Simulation summary

Task: estimate the HSE06 result for Ir4P4Te3S (space group R3) (+1.5% biaxial strain parallel to (0001)).
Answer: softest optical mode frequency at q = 0 (negative if unstable) 103.5 cm^-1

Q: What does HSE06 give for Sc2InGaN4 (space group Amm2) (-3.6% uniaxial strain along [100], other dimensions held)?
A: The calculated bandgap is 2.5 eV.

Task: estimate the HSE12s result for ScAu2Cd (space group Fm-3m) (lattice fixed to that of CeAu2Cd).
Answer: calculated bandgap 0.0 eV

Q: What does HSE06+D3 give for AuPS2 (space group Cm)?
A: The minimum distance from S to its nearest neighbors is 1.924 Å and the longest S bond length in the first coordination shell is 2.103 Å.

Q: What does r2SCAN+SOC give for CaMgRh2Ge2 (space group P-3m1)?
A: The electronic DOS in a window of about ±0.2 eV centered on the Fermi energy is 0.535 states/eV per atom.

Task: estimate the r2SCAN+D3(BJ) result for TiSnS4 (space group P-3m1) (+2.25% biaxial strain in the (0001) plane).
Answer: energy relative to the unstrained structure 10.73 meV atom⁻¹ and average in-plane stress (tensile positive) 3.564 GPa

Task: estimate the rVV10 result for LuH2Cl (space group R-3m).
Answer: calculated bandgap 1.7 eV

Task: estimate the optB86b-vdW result for Sr2CuO4 (space group I4/mmm).
Answer: electronic DOS in a window of about ±0.2 eV centered on the Fermi energy 0.651 states/eV per atom

Q: What does RPA@r2SCAN give for Y2NiAg (space group Amm2)?
A: The formation energy is -0.4 eV/atom.

Q: What does optB88-vdW give for C3Si5 (space group R3m)?
A: The electronic DOS in a window of about ±0.2 eV centered on the Fermi energy is 0.154 states/eV per atom.

Q: What does PBEsol give for LiGaC (space group F-43m) (remark: doubtful: two programs disagree under PBEsol)?
A: The mean atomic volume is 10 Å^3/atom.

Q: What does r2SCAN give for rhombohedral BaBiO3 (space group R-3) (+0.75% biaxial strain in the (11-20) plane)?
A: The lattice constant c is 15.08 Å, the mass density is 7.875 g/cm³ and the average distance from each atom to its closest neighbor is 2.262 Å.
Measurements on unstrained BaBiO3 (R-3) find a = 6.173, c = 15.015 Å (diffraction). Measurements on unstrained BaBiO3 (orthorhombic) find a density of 7.88 g/cm³.

Q: What does GFN1-xTB (tight binding) give for InAl2GaP4 (space group Pmm2)?
A: The mean atomic volume is 23 Å^3/atom.

Q: What does SevenNet-l3i5 (machine-learned potential) give for Cu3AuInSn (space group P3m1) (remark: doubtful: the cell is unstable against strain in DFT)?
A: The C11 is 107.9 GPa, the C12 is 100.8 GPa, the C13 is 85.08 GPa, the C33 is 115.7 GPa and the C44 is -57.43 GPa.

Task: estimate the HSE06 result for RbLiGa2S4 (space group I-4) (+3% biaxial strain parallel to (100)).
Answer: softest optical mode frequency at q = 0 (negative if unstable) -74.71 cm^-1

Q: What does PBEsol give for Rb2BaSn2Te4 (space group C2/m)?
A: The arithmetic mean of the Voigt and Reuss shear moduli is 10.11 GPa, the VRH Young's modulus is 25.54 GPa, the isotropic Poisson ratio (VRH) is 0.263, the v_L (polycrystal) is 2.496 km s⁻¹ and the polycrystalline transverse sound velocity is 1.415 km s⁻¹.